Calculated properties

Q: What does r²SCAN give for the Y-Co-Ga compound Y<sub>4</sub>Co<sub>2</sub>Ga<sub>5</sub> [P2/m]?
A: The cobalt electric field gradient (V<sub>zz</sub>) is 5.32 ×10²¹ V/m², the electric field gradient asymmetry η at the cobalt nucleus is 0.63, the Co quadrupolar coupling constant C<sub>Q</sub> (absolute value) is 54.0 MHz and the max. NQR freq. (Co) is 11.1 MHz.

Task: estimate the r²SCAN result for the Ta-W-Mo compound Ta<sub>6</sub>WMo [I4/mmm].
Answer: stiffness coefficient c<sub>11</sub> 301 GPa, stiffness coefficient c<sub>12</sub> 197 GPa, stiffness coefficient c<sub>13</sub> 174 GPa, stiffness coefficient c<sub>33</sub> 301 GPa, stiffness coefficient c<sub>44</sub> 49.6 GPa and stiffness coefficient c<sub>66</sub> 60.8 GPa

Task: estimate the r²SCAN result for the Y-Fe-Al compound Y<sub>2</sub>Fe<sub>2</sub>Al [P4/mbm].
Answer: bare intraband plasma frequency ħω_p 3.58 eV, lowest bare plasma energy over all polarisations 3.34 eV, lowest volume plasmon energy E<sub>p</sub> 13.72 eV, LSPR quality factor −ε′/ε″ (λ = 633 nm) 0.00, opaque-surface solar absorptance α<sub>sol</sub> 41 % and visible transmittance T<sub>vis</sub> at a film thickness of 10 nm 24 %

Task: estimate the r²SCAN result for Gd<sub>2</sub>ReO<sub>5</sub> (gadolinium rhenium oxide) [P4/n].
Answer: cell volume per atom 13 Å³ per atom
In the lab, it shows a volume of 13.13 Å³/atom (diffraction).

Q: What does r²SCAN give for the 193Ir Mössbauer resonance in Y-Ir-Au compound Y<sub>2</sub>IrAu [P4/mmm]?
A: The δ(Ir) relative to metallic Ir is 1.62 mm/s.

Q: What does r2SCAN+rVV10 give for C<sub>13</sub>H<sub>10</sub>BrN<sub>3</sub> [P2<sub>1</sub>]?
A: The mean Bader effective charge Q<sub>B</sub> of C is 0.18 e, the mean Bader effective charge Q<sub>B</sub> of H is 0.07 e, the mean Bader effective charge Q<sub>B</sub> of N is -0.97 e and the mean Bader effective charge Q<sub>B</sub> of Br is -0.07 e.

Q: What does r²SCAN give for the Co-Mo-Ga compound Co<sub>2</sub>MoGa [P4/mmm]?
A: The rigidity modulus is 104 GPa, the Young's modulus E is 260 GPa, the Poisson's coefficient ν is 0.25, the density is 9.41 g cm⁻³, the B is 171 GPa and the Ranganathan–Ostoja-Starzewski anisotropy index is 1.0.

Task: estimate the r2SCAN+rVV10 result for Rb<sub>2</sub>OsO<sub>2</sub>Br<sub>4</sub> [I4/mmm].
Answer: effective mass of electrons 0.94 mₑ

Q: What does r²SCAN give for the Sm-Pt-Sn compound SmPtSn [P-62m] (remark: metallic, and in good metals electrons carry most of the heat)?
A: The electronic thermal conductivity LσT at 300 K (Wiedemann–Franz) is 21 W m⁻¹ K⁻¹, the K/μ is 2.04, the longitudinal wave velocity is 4.06 km s⁻¹, the speed of sound (transverse waves) is 2.21 km s⁻¹, the average sound velocity is 2.47 km s⁻¹, the Debye temperature is 261 K and the minimum lattice contribution to the thermal conductivity is 0.59 W m⁻¹ K⁻¹.

Task: estimate the HSE06 result for usovite-type Ba<sub>2</sub>CaCoV<sub>2</sub>F<sub>14</sub>.
Answer: calculated direct band gap 3.65 eV

Q: What does r2SCAN+U give for SrV2F6 [P-31m]?
A: The effective mass of conduction electrons within the a–b plane is 0.56 mₑ and the effective mass of electrons along the crystallographic c axis is 0.57 mₑ.

Task: estimate the r²SCAN result for LuAgO<sub>2</sub> (lutetium silver oxide) [P6<sub>3</sub>/mmc].
Answer: formation energy -2.5 eV atom⁻¹

Task: estimate the r²SCAN result for Mg4Ag3Al [P4/mmm].
Answer: calculated band gap E<sub>g</sub> 0.0 eV

Q: What does r²SCAN give for RbNaZrO<sub>3</sub> (rubidium sodium zirconium oxide) [C2/c]?
A: The energy separation between the two highest valence bands is 0.00 eV.

Task: estimate the r²SCAN result for the 99Ru Mössbauer resonance in Sc-Ru-Al compound ScRu<sub>2</sub>Al<sub>2</sub> [P4/mbm].
Answer: δ(Ru) relative to metallic Ru -0.33 mm/s, Ru quadrupole interaction eQV_zz -0.85 mm/s, ruthenium electric field gradient (V<sub>zz</sub>) -11.0 ×10²¹ V/m² and electric field gradient asymmetry η at the ruthenium nucleus 0.00

Task: estimate the r2SCAN+rVV10 result for C<sub>14</sub>H<sub>17</sub>NO<sub>2</sub> [P2<sub>1</sub>].
Answer: per-atom electron population of the occupied N(2p) states 3.3 and band center ε_2p − E<sub>VBM</sub> of occupied N states -4.47 eV

Q: What does r²SCAN give for Zr<sub>5</sub>Te (zirconium telluride) [C2/m]?
A: The stiffness coefficient c<sub>46</sub> is -0.4 GPa.

Q: What does r2SCAN+rVV10 give for CaAcBiTe (calcium actinium bismuth telluride) [R3m]?
A: The m<sub>h</sub>* (ab plane) is 0.51 mₑ and the hole eff. mass (c direction) is 0.64 mₑ.

Task: estimate the r²SCAN result for the Ag-Zn-In compound Ag<sub>4</sub>Zn<sub>2</sub>In [P1].
Answer: cell volume per atom 17 Å³ per atom

Task: estimate the r2SCAN+rVV10 result for Cs<sub>3</sub>RbRh<sub>2</sub>O<sub>6</sub> (cesium rubidium rhodium oxide) [C2/m].
Answer: effective mass of electrons 33.00 mₑ

Task: estimate the r2SCAN shifted to the HSE06 gap result for Cu<sub>2</sub>MgSi<sub>4</sub>O<sub>12</sub> [P-1].
Answer: n(589 nm) at 43° from the b axis 1.69, n(589 nm) at 29° from the a axis 2.22 and principal index of refraction at λ = 589 nm with vibration direction 29° from c 2.30

Task: estimate the r²SCAN result for the Ni-Pt-Cu compound NiPtCu [Imm2].
Answer: stiffness coefficient c<sub>44</sub> 88.9 GPa, stiffness coefficient c<sub>55</sub> 45.8 GPa and stiffness coefficient c<sub>66</sub> 105 GPa

Q: What does r2SCAN+U give for BaCaNiF7 [P21/c]?
A: The per-atom electron population of the occupied Ba(5p) states is 6.0, the band center ε_5p − E<sub>VBM</sub> of occupied Ba states is -8.57 eV, the per-atom electron population of the occupied Ni(3d) states is 7.7, the band center ε_3d − E<sub>VBM</sub> of occupied Ni states is -4.21 eV, the per-atom electron population of the occupied F(2p) states is 5.7 and the band center ε_2p − E<sub>VBM</sub> of occupied F states is -1.67 eV.

Task: estimate the r²SCAN result for Hg<sub>3</sub>ZrSe<sub>2</sub>F<sub>6</sub> [P-3m1].
Answer: mean Bader effective charge Q<sub>B</sub> of Hg 0.69 e, mean Bader effective charge Q<sub>B</sub> of Zr 2.87 e, mean Bader effective charge Q<sub>B</sub> of Se -0.16 e and mean Bader effective charge Q<sub>B</sub> of F -0.77 e

Task: estimate the r²SCAN result for Zr<sub>2</sub>Pd<sub>2</sub>AgAuIn<sub>2</sub> [P-4m2].
Answer: per-atom electron population of the occupied Au(5d) states 9.5, DOS-weighted average of E − E<sub>F</sub> over occupied Au 5d states -5.36 eV, per-atom electron population of the occupied In(5s) states 1.2, DOS-weighted average of E − E<sub>F</sub> over occupied In 5s states -6.43 eV, per-atom electron population of the occupied In(5p) states 2.6 and DOS-weighted average of E − E<sub>F</sub> over occupied In 5p states -3.06 eV

Task: estimate the r²SCAN result for La2Pt4Zn3Al [P-4m2].
Answer: ε<sub>2</sub>^inter(3 eV) 10 and ε<sub>2</sub>^inter(5 eV) 6.0

Task: estimate the r²SCAN result for La7YAl8O24 [Pm-3m].
Answer: yttrium electric field gradient (V<sub>zz</sub>) 0.00 ×10²¹ V/m², aluminum electric field gradient (V<sub>zz</sub>) -0.043 ×10²¹ V/m², electric field gradient asymmetry η at the aluminum nucleus 0.00, Al quadrupolar coupling constant C<sub>Q</sub> (absolute value) 0.151 MHz and max. NQR freq. (Al) 0.045 MHz

Q: What does r2SCAN+rVV10 give for C<sub>6</sub>H<sub>6</sub>CuIN<sub>2</sub>O [P2<sub>1</sub>/c]?
A: The energy separation between the two highest valence bands is 0.00 eV.

Task: estimate the r2SCAN+rVV10 result for the Ba-Ca-Ag-Bi compound BaCaAgBi [F-43m].
Answer: per-atom electron population of the occupied Ba(5p) states 6.0, band center ε_5p − E<sub>VBM</sub> of occupied Ba states -14.08 eV, per-atom electron population of the occupied Ag(4d) states 9.9, band center ε_4d − E<sub>VBM</sub> of occupied Ag states -4.71 eV, per-atom electron population of the occupied Bi(6s) states 1.8 and band center ε_6s − E<sub>VBM</sub> of occupied Bi states -10.60 eV

Q: What does r²SCAN give for Ca<sub>2</sub>NiN<sub>2</sub> (calcium nickel nitride) [I4/mmm]?
A: The average nickel spin moment with its induced spin polarisation included is 1.87 μB.

Task: estimate the r²SCAN result for the Hf-Ir-Pt compound HfIrPt [Cmcm].
Answer: Hf–Pt nearest-neighbor distance 2.75 Å and Hf–Ir nearest-neighbor distance 2.78 Å

Task: estimate the HSE06 result for MoFeSr4O8 [C2/m, no. 12].
Answer: calculated direct band gap 1.19 eV